| Crystal | Symmetry | Theory | Estimated Ce³⁺ 5d→4f emission energy [eV] |
|---|---|---|---|
| scheelite calcium tungstate | - | an estimate of Ce³⁺'s light (PBEsol ΔSCF and a learned potential's force constants, scaled to measurement) | 2.93 |
| BaGa2I6 | R3 | an estimate of Ce³⁺'s light (PBEsol ΔSCF and a learned potential's force constants, scaled to measurement) | 2.90 |
| yttrium fluoroselenide | P63/mmc | an estimate of Ce³⁺'s light (PBEsol ΔSCF and a learned potential's force constants, scaled to measurement) | 2.33 |
| K3GdBr3Cl3 | R3 | an estimate of Ce³⁺'s light (r2SCAN+U ΔSCF and a learned potential's force constants, scaled to measurement) | 3.48 |
| barium tetraborate | Pnma | an estimate of Ce³⁺'s light (r2SCAN+U ΔSCF and a learned potential's force constants, scaled to measurement) | 3.97 |
| CaAlO(BO3) | Ccc2 | an estimate of Ce³⁺'s light (r2SCAN+U ΔSCF and a learned potential's force constants, scaled to measurement) | 3.53 |
| orthorhombic perovskite lanthanum yttrium oxide | - | an estimate of Ce³⁺'s light (PBEsol ΔSCF and a learned potential's force constants, scaled to measurement) | 3.44 |
| Y3Sc2Ga3O12 | Ia-3d | an estimate of Ce³⁺'s light (r2SCAN+U ΔSCF and a learned potential's force constants, scaled to measurement) | 2.67 |
| KBaPS4 | Pnma | an estimate of Ce³⁺'s light (PBEsol ΔSCF and a learned potential's force constants, scaled to measurement) | 3.17 |